{"formula": "Li₄ZnGa₂", "sg": "R3̄m", "xc": "r²SCAN", "cell volume per atom [Å3/atom]": 14.7}
{"formula": "ordered Sr₀.₅Ca₀.₅Ta₁.₅Nb₀.₅Si₄O₁₄", "sg": "P1", "xc": "r²SCAN", "cell volume per atom [Å3/atom]": 14.1}
{"formula": "CaSO₄", "sg": "I4₁/amd", "xc": "r²SCAN", "cell volume per atom [Å3/atom]": 12.4, "measured": "CaSO4 (Cmcm): volume = 12.72 Å³/atom (diffraction)"}
{"formula": "ZnSnTeO₆", "sg": "P4₂nm", "xc": "r²SCAN", "cell volume per atom [Å3/atom]": 11.4}
{"formula": "Sb₂Te₃", "sg": "Pnma", "xc": "r2SCAN+rVV10", "cell volume per atom [Å3/atom]": 34.5, "measured": "Sb2Te3 (R-3m): volume = 31.24 Å³/atom (diffraction)"}
{"formula": "Ta₇O₁₆(BO₃)", "sg": "Pm", "xc": "r²SCAN", "cell volume per atom [Å3/atom]": 13.5}
{"formula": "Po2Te", "sg": "P3112", "xc": "optB86b-vdW", "cell volume per atom [Å3/atom]": 35.8}
{"formula": "Zr₃GeN", "sg": "Cmcm", "xc": "r²SCAN", "cell volume per atom [Å3/atom]": 16.9}
{"formula": "LaRh₃O₆", "sg": "C2/m", "xc": "r²SCAN", "cell volume per atom [Å3/atom]": 13.4}
{"formula": "LiAg₂SbSeS₃", "sg": "P2₁/c", "xc": "r²SCAN", "cell volume per atom [Å3/atom]": 24.4}
{"formula": "LaBe₂C₂", "sg": "P4/mbm", "xc": "r²SCAN", "cell volume per atom [Å3/atom]": 13.1}
{"formula": "Dy₃Ga₂Sn₃", "sg": "P6̄2m", "xc": "r²SCAN", "cell volume per atom [Å3/atom]": 24.4}
{"formula": "Tm2O3", "sg": "R-3c", "xc": "r²SCAN", "cell volume per atom [Å3/atom]": 13.7, "measured": "Tm2O3 (Ia-3): volume = 14.43 Å³/atom (diffraction)"}
{"formula": "Tc₄Os₄CN", "sg": "P3m1", "xc": "r²SCAN", "cell volume per atom [Å3/atom]": 12.3}
{"formula": "NiIrBe₃", "sg": "I4mm", "xc": "r²SCAN", "cell volume per atom [Å3/atom]": 9.6}
{"formula": "tetragonal BaO2", "sg": "I4/mmm", "xc": "rev-vdW-DF2", "cell volume per atom [Å3/atom]": 16.5, "measured": "volume = 16.33 Å³/atom (diffraction)"}